NiPS3 (space group C2/m), +3% biaxial strain in the (001) plane | PBE0 | theoretical band-gap energy: 3.42 eV; vs measured: NiPS3 (C2/m): optical gap = 1.8 eV (roughly, the onset of absorption above weak d–d peaks, between 10 and 400 K, by spectroscopic ellipsometry, on a single crystal)